Calculated properties

HISS gives In-site Al in PdNi4In (space group F-43m) (1 of 4 replaced) a N(E) within ~0.4 eV of E_F of 0.522 states/eV per atom. r2SCAN predicts that Ta3Ru4Al (space group R-3m) has a N(E) within ~0.4 eV of E_F of 0.743 states/eV per atom. r2SCAN gives the (001) surface of IrSbTe (space group P213) (12.8 Å film) an ionisation energy of 4.97 eV. HSE06 predicts that SrSnF6 (space group Immm) has a computed energy gap of 8.04 eV. MS-PBEl gives a neutral Al vacancy in Ti3AlC (space group Cmcm) (vs. pure elements, 30 atoms/cell) (remark: doubtful: it includes the strain energy of another functional's geometry) an E_f of 2.94 eV. HSEsol gives a neutral Ti vacancy (next to 1 C and 5 N) in Ti5VC3N3 (space group Pm) (simulation box of 24 atoms) a N(E) within ~0.4 eV of E_F of 0.199 states/eV per atom. vdW-DF gives Cl substituting for Te (next to 1 As and 2 Sb) in SbAsTe3 (space group Pnma) (1 in 24) (remark: doubtful: it includes the strain energy of another functional's geometry) a substitutional energy of -0.93 eV. DD-r²SCANH predicts that Ag-site P in silver indium telluride (AgInTe2) (space group I-42d) (doped with 12.5% phosphorus) (remark: doubtful) has a computed largest eigenvalue gap in the neighborhood of the Fermi level of 0.540 eV. Experimentally, undoped AgInTe2 (I-42d) has a band gap of 0.96 eV. LDA gives Ag-site Pb in AgHg2AlTe4 (space group I-42m) (1 of 4 replaced) a computed ε(lowest unoccupied) − ε(highest occupied) of 0.000 eV. r2SCAN predicts that a (1 0 0)-oriented TiGeO4 surface (space group I-4m2) (slab thickness = 5.6 Å) has a computed energy gap of 2.64 eV. PBEsol predicts that Hf4AuZnN2 (space group P-6m2) has a minimum optical phonon frequency ω_min at the Γ point (imaginary modes negative) of 44.87 cm⁻¹. MS1 gives the (101) surface of Sc5ZrIn4 (space group P4/mmm) (9.7 Å film) (remark: doubtful: it includes the strain energy of another functional's geometry) a surface energy per unit area of 1.38 J m⁻².